Simulation summary

According to r2SCAN, GaFe3B4 (#47) has a heat of formation of -0.1 eV atom⁻¹.

At the r2SCAN level, the ZnK3H5(100) surface (#140) shows a surface energy of 0.2 J/m2.

At the SCAN level, NaGeTaO5 (#15) shows a heat of formation of -2.5 eV atom⁻¹.

According to r2SCAN, Sn2AlLiF12 (#2) has an ε_elec from r2SCAN of 2.11.

According to a learned potential, on a structure that the potential relaxed and DFT didn't, MnB2 (manganese diboride) (#194) has an equilibrium volume V_0 from ML force field relaxation only (no DFT relaxation) of 7.73 Å^3/atom, an energy of formation ΔE_f from a machine-learned interatomic potential at the geometry optimized with that potential rather than DFT of -0.273 eV atom⁻¹ and a MLP-predicted formation energy with respect to competing phases for a structure relaxed by the MLP only, without DFT of 42 meV/atom. Experimentally, MnB2 (P6/mmm) has a volume of 7.92 Å³/atom (diffraction) and a formation enthalpy of -94.2 kJ/mol (298 K).

According to r2SCAN, the orthorhombic sodium tantalate(101) surface (#62) has an ionization energy of 5.6 eV.

According to r2SCAN, Ti2Mg2N (#164) has a calculated bandgap of 0.0 eV.

According to r2SCAN, the (010) surface of BiAsO3 (P21/c) has an ionization energy of 5.8 eV.

At the r2SCAN level, Ti7Zr4SbO24 (#1) shows a G of 72 GPa and an elastic modulus of 189 GPa.

At the r2SCAN+rVV10 level, the HfInCuS4(211) surface (#91) (remark: may be polar) shows a surface energy of 0.8 J/m2.

According to GW (G₀W₀@r2SCAN), HfCdBaTe4 (#40) (start: r²SCAN) has a calculated bandgap of 3.1 eV.

According to r2SCAN+rVV10, the V(Pb)[0] defect in BiPb2NaSe2S2 (#166) has a total magnetic moment change ΔM upon vacancy formation of 0.00 μ_B.

According to r2SCAN, the (001) surface of Ti2GeSi3 (Amm2) has a surface energy of 1.7 J/m2.

At the HSE06, with the vacuum from r2SCAN+rVV10 level, the SnAgF6(010) surface (#2) shows a HSE06 electron affinity of the most stable surface of 7.53 eV.

At the r2SCAN level, PtMnCa2Si2O10 (#13) shows a cell volume per atom of 11 Å^3/atom.

According to the study of doping limits (r2SCAN+rVV10, against HSE06's band edges), pyrite-type osmium ditelluride has a p-type dopability limit above the valence band edge of -0.05 eV and an n-type dopability limit below the conduction-band minimum (CBM) of -1.38 eV.

According to r2SCAN, α-quartz silica (#154) has an electron density-of-states effective mass of 0.50 m_e, a valence-band DOS effective mass of 11.72 m_e, a closest approach in energy of the next band to the lowest conduction band in the vicinity of the CBM of 3.34 eV, a minimum directional electron effective mass of 0.50 m_e, an electron effective mass in the heaviest direction of 0.51 m_e and an energy of the lowest opposite-spin conduction state above the conduction band minimum of 0.00 eV. In experiments on SiO2 (amorphous), the electron mass is 0.5 m_e (film, tunnelling effective mass, thermally grown thin oxide, Fowler-Nordheim tunnelling).

At the r2SCAN+rVV10 level, Sc7Ta2N11 (P4/mmm) shows a net spin moment of 0.0 μ_B/atom.

At the r2SCAN+rVV10 level, Mg(OH)F (magnesium hydroxyfluoride) (#166) shows a calculated bandgap of 5.9 eV.

At the HSE06 level, PbBi5O19N4F (#1) shows a calculated bandgap of 2.4 eV.

At the r2SCAN level, TaTi6C7 (#148) shows an incompressibility of 274 GPa.

According to r2SCAN, Sn3CaO7 (#2) has a cell volume per atom of 13 Å^3/atom.

According to r2SCAN, the half-Heusler FeTiSb(110) surface has a workfunction of 4.1 eV.

According to r2SCAN+rVV10, Ta4Er3Ho3B20 (#65) has a cell volume per atom of 10 Å^3/atom.